{"formula": "wolframite-type ScTaO4", "sg": "P2/c", "xc": "an optimally tuned hybrid with spin-orbit coupling", "calculated E_gap [eV]": 6.44}
{"formula": "Bi2Si3O9", "sg": "P6_3/m, hexagonal", "xc": "HSE06", "calculated E_gap [eV]": 5.27}
{"formula": "diiron silicide (Fe2Si)", "sg": "P-3m1, trigonal", "case": "(0001)-oriented surface", "xc": "RPBE", "RPBE-calculated oxygen adsorption energy ΔE_O* [eV]": -0.201}
{"formula": "(3-2-12)-oriented Sr6YSc(BO3)6 surface", "sg": "R-3, rhombohedral", "xc": "r²SCAN", "χ (semilocal DFT) [eV]": 1.14, "semilocal ionization energy [eV]": 6.39}
{"formula": "Ag2CO3", "sg": "P21/m", "xc": "r²SCAN", "Wulff shape elongation": 1.39, "ECS flatness": 2.47, "Wulff area fraction of the main facet family [%]": 46, "weighted surface energy of the Wulff shape [J m⁻²]": 0.355, "formation energy ΔEf for a 5 nm crystallite [eV/atom]": -0.806, "sphericity of the equilibrium crystal shape": 0.75}
{"formula": "ScZrN2", "sg": "P4/mmm, tetragonal", "xc": "r2SCAN+rVV10", "magnetic moment [μ_B/atom]": 0.00}
{"formula": "LaLu31O32(O2)16", "sg": "Cm, monoclinic", "xc": "HSE06", "calculated E_gap [eV]": 5.87}
{"formula": "NaZrNi", "sg": "Cmcm", "xc": "r²SCAN", "incompressibility [GPa]": 29}
{"formula": "NaSb(PO4)2", "sg": "C2/m, monoclinic", "xc": "r2SCAN+rVV10", "rigidity modulus [GPa]": 40, "Young's modulus of elasticity [GPa]": 94}
{"formula": "Cu2HgSiTe3S", "sg": "Cm", "case": "interstitial Cu", "xc": "the study of a defect (r2SCAN+rVV10, against HSE06's band edges)", "defect formation energy at mid-gap under the most favorable growth conditions [eV]": 0.93, "interstitial formation energy at mid-gap (elemental reference) [eV]": 0.88}
{"formula": "GeI3Br4", "sg": "Amm2, orthorhombic", "xc": "r2SCAN+rVV10", "rigidity modulus [GPa]": 4, "Young's modulus of elasticity [GPa]": 11}
{"formula": "V3GaN", "sg": "Cmcm, orthorhombic", "xc": "PBEsol", "formation energy from the elements [eV/atom]": -0.79}
{"formula": "(010)-oriented Hf5B6 surface", "sg": "Cmmm, orthorhombic", "xc": "r²SCAN", "DFT-r2SCAN adsorption energy of atomic hydrogen [eV]": -0.95, "DFT-r2SCAN adsorption energy of atomic chlorine [eV]": -2.93, "hydrogen adsorption energy minus chlorine adsorption energy with the r2SCAN meta-GGA functional [eV]": 1.98}
{"formula": "Zr4FeN2", "sg": "Cmcm, orthorhombic", "xc": "r²SCAN", "calculated density [g/cm^3]": 7.03, "energy relative to competing phases [meV per atom]": 46, "cohesive energy of the solid [eV/atom]": 6.45, "N(EF) [per eV per atom]": 0.42}
{"formula": "(100)-oriented Nd3Pd5Sn5 surface", "sg": "C2/m, monoclinic", "xc": "RPBE", "RPBE-calculated carbon adsorption energy ΔE_C* [eV]": 3.066, "CH3 adsorption energy (RPBE) [eV]": 0.85, "ΔE(*C) − ΔE(*CH3) (GGA-RPBE) [eV]": 2.22}
{"formula": "(100)-oriented HfTi3C4 surface", "sg": "Pm-3m, cubic", "xc": "RPA, on RPBE's structures", "ΔE_ads of CO at the RPA level [eV]": -0.86}
{"formula": "ZrPd5Si", "sg": "P4/mmm", "xc": "r²SCAN", "rigidity modulus [GPa]": 67, "Young's modulus of elasticity [GPa]": 178}
{"formula": "RbVO3", "sg": "Pbcm", "xc": "r²SCAN", "formation energy from the elements [eV/atom]": -2.54}
{"formula": "Ti10Ge3Si3", "sg": "P-62m, hexagonal", "xc": "r²SCAN", "calculated density [g/cm^3]": 5.17, "energy relative to competing phases [meV per atom]": 2, "cohesive energy of the solid [eV/atom]": 5.30, "N(EF) [per eV per atom]": 0.51}
{"formula": "Zr3N4", "sg": "Pnma", "case": "interstitial F", "xc": "the study of a defect (r2SCAN, against HSE06's band edges)", "defect formation energy at mid-gap under the most favorable growth conditions [eV]": 2.76, "interstitial formation energy at mid-gap (elemental reference) [eV]": -1.81}
{"formula": "wurtzite lithium bromide", "sg": "P6_3mc, hexagonal", "xc": "HSE06+D3", "calculated E_gap [eV]": 6.35, "observed": "LiBr (NaCl structure, Fm-3m): band gap = 7.6 eV"}
{"formula": "FeCoSi2", "sg": "P2_1, monoclinic", "xc": "r²SCAN", "Wulff shape elongation": 1.01, "ECS flatness": 1.02, "weighted surface energy of the Wulff shape [J m⁻²]": 2.235, "formation energy ΔEf for a 5 nm crystallite [eV/atom]": -0.209, "sphericity of the equilibrium crystal shape": 0.95}
{"formula": "(001)-oriented KGdCuO3 surface", "sg": "P2_1/m, monoclinic", "xc": "r2SCAN+U+rVV10", "surface energy γ [J m⁻²]": 0.53}
{"formula": "LiAgSiF6", "sg": "P-31c, trigonal", "xc": "r2SCAN+rVV10", "cell volume per atom [Å^3/atom]": 12.1}
{"formula": "Ba2Hf3Nb4O18", "sg": "P21/c", "xc": "r²SCAN", "cell volume per atom [Å^3/atom]": 13.7}
{"formula": "Nb2RuB2", "sg": "P4/mnc, tetragonal", "case": "C_i", "xc": "r²SCAN", "binding energy for single-C insertion [eV]": -0.85, "volume change on inserting one C atom [Å^3]": 6.7, "net cell magnetic moment change ΔM for one added C atom [μ_B]": 0.00}
{"formula": "HoBiS3", "sg": "Pnma, orthorhombic", "xc": "r2SCAN+rVV10", "incompressibility [GPa]": 52}
{"formula": "BiSc3Nb4(PO4)8(SO4)4", "sg": "P1, triclinic", "xc": "r2SCANh", "calculated E_gap [eV]": 3.90}
{"formula": "(130)-oriented BaDyCuTe3 surface", "sg": "Cmcm, orthorhombic", "xc": "r2SCAN+rVV10", "surface energy γ [J m⁻²]": 0.49}
{"formula": "Ag2HgSiTeSe3", "sg": "Cm", "xc": "r2SCAN+rVV10", "cell volume per atom [Å^3/atom]": 26.4}
{"formula": "G-La2Si2O7", "sg": "P21/c", "xc": "DD-r2SCANH with spin-orbit coupling", "Eg^dir − Eg (DD-r2SCANH) [eV]": 0.00}
{"formula": "bismuth niobate (BiNbO4)", "sg": "Pnna, orthorhombic", "xc": "HSE06", "calculated min. direct gap [eV]": 4.53, "calculated electronic band gap Eg with SOC included [eV]": 4.17, "calculated density [g/cm^3]": 7.24, "energy relative to competing phases [meV per atom]": -37, "observed": "optical gap = 3.08 eV (at an unstated temperature, by diffuse reflectance, on a polycrystal); BiNbO4 (P-1): band gap = 3.36 eV (powder, diffuse reflectance); BiNbO4 (phase not stated): density = 7.297 g/cm³ (from XRD lattice parameters)"}